- monoclinic Zr5Sc3Pb8 (Cm, no. 8): PET-OMAD-S (machine-learned potential) bulk modulus 79 GPa
- trigonal BaV2F6 (P-31m, no. 162): DFT-r2SCAN (remark: not the ground state) lattice parameter a 5.523 angstrom, lattice parameter c 5.525 angstrom
- tetragonal ordered Sr0.5Ca0.5CrO4 (I-4m2, no. 119), (100) surface, 11.1 Å thick film: HSEsol calculated energy band gap 3.91 eV
- Mo2Se3Te (Pm), sheet, 1 layer: DFT (LDA) (remark: doubtful) ionization energy 5.22 eV
- CsB3H3 (Fm-3m), neutral Cs interstitial, 28-atom cell, from the pure elements: MACE-MPA-0 (machine-learned potential) formation enthalpy 4.25 eV
- monoclinic W4Mo3 (C2/m, no. 12), (110) surface, 8.6 Å thick film: DFT-r2SCAN DOS within ~0.2 eV of EF 0.814 states/eV per atom
- Ti2ZnN (P63/mmc), H substituting for N, 1 in 8: DFT-r2SCAN substitution energy E_sub 4.30 eV
- orthorhombic MgSiN2 (Pna21, no. 33), point defect Be_Si, 1 of 8 replaced: DFT-r2SCAN net spin magnetization integrated over the cell 2 μ_B, largest local magnetic moment (spin contribution) 0.419 μ_B
- orthorhombic ordered TlOCl0.5Br0.5 (Pmm2, no. 25): rVV10 bulk modulus 32 GPa
- orthorhombic BaMgO2 (Pnma, no. 62), (001) surface, 18.0 Å thick film: TM ionization energy 4.84 eV
- tetragonal ordered Ba0.5Ca0.5 (P4/nmm, no. 129), (100) surface, 14.0 Å thick film: PET-OMat-S (machine-learned potential) E_surf 0.31 J m⁻²
- orthorhombic Mg3ZrPt2 (Pmc21, no. 26): r2SCAN-L DOS within ~0.4 eV of EF 0.514 states/eV per atom
- tetragonal CdSn3Se4 (P4/mmm, no. 123), (110) surface, 14.7 Å thick film: DFT-PBEsol WF 4.10 eV
- monoclinic KNdW2O8 (C2/m, no. 12): DD-RSH-CAM largest local magnetic moment (spin contribution) 2.929 μ_B
- monoclinic Ba2YS3 (C2/m, no. 12), (010) surface, 18.9 Å thick film: DFT-r2SCAN WF 2.34 eV
- Co2GaGe2 (P-3m1), (0001) surface, 14.1 Å film: DFT (LDA) DOS within ~0.2 eV of EF 0.410 states/eV per atom
- Ca2LaIr (Pnma), (100) surface, 7.5 Å film: DFT-r2SCAN WF 2.65 eV
- hexagonal Hf2Mn3Fe (P63/mmc, no. 194): DFT-r2SCAN lattice parameter a 5.164 angstrom, lattice parameter c 8.334 angstrom, density 9.968 g/cm3, mean nearest-neighbour (NN) spacing 2.708 angstrom, shortest interatomic distance 2.563 angstrom
- monoclinic SrCu2In5 (C2/m, no. 12), (010) surface, 7.8 Å thick film: DFT-r2SCAN mean nearest-neighbour (NN) spacing 2.742 angstrom, film thickness measured between the outermost atomic centers 6.784 angstrom, shortest interatomic distance 2.596 angstrom
- trigonal Sc3AgIn2 (P-3m1, no. 164), point defect Au_Ag, 1 of 6 replaced: r2SCAN+SOC (remark: doubtful: it includes the strain energy of another functional's geometry) substitution energy E_sub -1.04 eV
- tetragonal Ra2LuMoO6 (I4/mmm, no. 139): DFT-PBEsol DOS within ~0.4 eV of EF 0.379 states/eV per atom
- cubic PtGaGe (F-43m, no. 216), neutral point defect Ge_Ga, supercell size: 24 atoms, reference: pure elements: DFT-PBEsol formation enthalpy 0.30 eV
- Ca2Pt4GaSi3 (P-4m2), neutral Si vacancy (4-fold site), 40-atom cell: DFT-r2SCAN mean outward displacement of first-shell atoms from the defect site 0.203 angstrom, maximum host-atom displacement Δr_max 0.209 angstrom
- MgV2O6 (C2/c): r2SCAN+rVV10 volume per atom 13.3 Å3/atom [experimental value: MgV2O6 (C2/m): volume = 11.28 Å³/atom (diffraction)]